[SevenNet-0 (machine-learned potential)] Ta2NbC3 in Immm: GH = 131.3 GPa, aggregate Young's modulus Y (VRH) = 344.9 GPa, polycrystalline Poisson's ratio ν (Hill average) = 0.313, isotropic aggregate VP = 6.341 km/s, transverse elastic wave velocity in the polycrystal = 3.308 km/s, θD from the mean sound velocity = 490.8 K
[PBE+U] orthorhombic SrYV2O6 in Pmn21, orthorhombic: maximum local spin moment = 1.470 μ_B
[DFT-PBE] TaMo in Cmmm, on the lattice of WMo: average nearest-neighbor distance ⟨dNN⟩ = 2.746 Å, mean distance between the tantalum site and the 8 closest atoms = 2.747 Å
[DFT-PBEsol] Y2PbTiO6 in R32, on the lattice of Y2PbZrO6: average nearest-neighbor distance ⟨dNN⟩ = 2.043 Å, mean distance between the titanium site and the 3 closest atoms = 1.821 Å
[rSCAN] trigonal Pb3SnC2 in P-3m1, trigonal: theoretical VBM–CBM gap = 0.00 eV
[optB86b-vdW] orthorhombic W3Mn3B4 in Amm2, orthorhombic (remark: doubtful: it includes the strain energy of another functional's geometry): ΔEf = -0.41 eV per atom
[DFT-PBEsol] orthorhombic AgCuMn2P2 in Pmm2, orthorhombic: ΔEf = -0.09 eV per atom
[DFT-PBE] trigonal Ag2CeAs2 in P-3m1, trigonal, (10-10)-plane biaxial strain: -1.5%: elastic strain energy = 4.474 meV atom⁻¹, average in-plane stress (σxx + σyy)/2 (tensile > 0) = -2.065 GPa
[optB88-vdW] tetragonal HfNb3O8 in P-42m, tetragonal: electronic density of states near the Fermi level (within about 0.4 eV) = 0.692 states/eV per atom
[PBE+D3(BJ)] orthorhombic InGa2Sb3 in Imm2, orthorhombic: theoretical VBM–CBM gap = 0.00 eV
[GFN1-xTB (tight binding)] cubic ordered Si0.125Ge0.875 in P-43m, cubic, (110)-plane biaxial strain: -2% (remark: without LO-TO splitting): highest phonon wavenumber at q = 0 (without LO–TO splitting) = 332 cm-1
[PBE+D3(BJ)] trigonal Bi5SbSe6 in P3m1, trigonal, in the unit cell of Bi5SbTe6: average nearest-neighbor distance ⟨dNN⟩ = 2.969 Å, avg. 1NN shell distance (Se site) = 3.071 Å
[PET-OMAD-S (machine-learned potential)] monoclinic ordered CdSe0.5Te0.5 in C2, monoclinic: energy relative to the C222 ordering = 2.142 meV atom⁻¹
[GLLB-SC] rhombohedral BaTiO3 in R3m, +3% biaxial strain in the (0001) plane: theoretical minimum direct band gap = 5.160 eV [experiment: unstrained BaTiO3 (tetragonal, P4mm): smallest direct gap = 3.05 eV (single crystal, 298 K, from k^2 extrapolation, optical absorption edge)]
[PET-OMAD-S (machine-learned potential)] tetragonal copper aluminum ditelluride in I-42d, tetragonal: cell volume per atom = 27.0 A^3/atom
[SCC-DFTB+LJ (tight binding)] carbon, two-dimensional (2D) nanosheet, uniaxial strain εyy = +4.8%, y in-plane and ⊥ shortest lattice vector: elastic strain energy = 69.89 meV atom⁻¹, uniaxial membrane stress (negative in compression) = 17.14 N/m
[DFT-HSE06] trigonal Ga3Al3PAs5 in P3m1, trigonal: theoretical VBM–CBM gap = 1.90 eV
[GFN1-xTB (tight binding)] zinc-blende Si0.5Ge0.5, +3.38% shear deformation between [110] and [001] (remark: without LO-TO splitting): highest phonon wavenumber at q = 0 (without LO–TO splitting) = 341 cm-1 [experiment: Si0.5Ge0.5 (diamond-type random alloy, Fd-3m): highest zone-centre phonon = 490 cm⁻¹ (film, 300 K, Raman scattering)]
[CHGNet 0.3.0 (machine-learned potential)] Pt3Al in Pm-3m, on the lattice of Pt3In: isotropic aggregate VP = 3.098 km/s, transverse elastic wave velocity in the polycrystal = 0.684 km/s, θD from the mean sound velocity = 91.21 K
[MACE-MPA-0 (machine-learned potential)] rutile tin dioxide, (001)-plane biaxial strain: +2%: lowest zone-center optical phonon frequency (negative if imaginary) = 127.6 cm-1
[DFT (LDA)] PdNiGe2 in P21/m, -1.5% biaxial strain in the (001) plane: cell length a = 5.425 Å, lattice parameter b = 3.415 Å, unit-cell parameter c = 6.054 Å, density = 9.192 g/cm³, average nearest-neighbor distance ⟨dNN⟩ = 2.361 Å, d_min(Ni–first shell) = 2.301 Å
[DFT-PBEsol] MoAs in P63/mmc: cell volume per atom = 15.8 A^3/atom
[SevenNet-l3i5 (machine-learned potential)] aluminum nitride: bulk elastic modulus = 198 GPa [experiment: bulk modulus = 202 GPa (wurtzite)]
[GW (G0W0 from PBE)] rhombohedral ordered AlSb0.5As0.5 in R3m, rhombohedral, (0001)-plane biaxial strain: -2.4%: theoretical VBM–CBM gap = 1.28 eV
[DFT-r2SCAN] monoclinic ordered Si0.5Ge0.125Sn0.375 in Cm, monoclinic, -2% [100] uniaxial strain: cell volume per atom = 25.2 A^3/atom
[LAK] monoclinic In2GaAlAs4 in Pm, monoclinic, (100)-plane biaxial strain: -3%: theoretical minimum direct band gap = 0.771 eV
[r2SCAN+rVV10] akimotoite (MgSiO3) in R-3, +1% uniaxial strain along [0001]: lowest zone-center optical phonon frequency (negative if imaginary) = 286.3 cm-1
[PW91] trigonal ZrCrSb2 in P-3m1, trigonal (remark: not the ground state): electronic density of states near the Fermi level (within about 0.2 eV) = 0.607 states/eV per atom, ⟨vF⟩ = 3.802 10⁵ m/s, spin polarization around the Fermi energy = 28.69 %, maximum local spin moment = 3.433 μ_B
[DFT-r2SCAN] orthorhombic TiIr2NbO8 in Cmmm, orthorhombic, under 12 GPa pressure: electronic density of states near the Fermi level (within about 0.4 eV) = 0.261 states/eV per atom
[DFT-PBEsol] tetragonal cobalt(II) fluoride in P42/mnm, tetragonal: maximum local spin moment = 2.558 μ_B [experiment: ordered moment = 2.57 μB (for Co, at a low temperature)]
[DFT-PBE] orthorhombic La3Sn4 in Cmcm, orthorhombic, -0.75% [010] uniaxial strain: electronic density of states near the Fermi level (within about 0.4 eV) = 0.528 states/eV per atom, elastic strain energy = 0.465 meV atom⁻¹, uniaxial stress σ (positive in tension) = -0.601 GPa
[PBE+D3(BJ)] chalcopyrite ZnGeAs2 in I-42d, +1% uniaxial strain along [001]: cell volume per atom = 22.6 A^3/atom [experiment: unstrained ZnGeAs2 (I-42d): volume = 22.40 Å³/atom (diffraction)]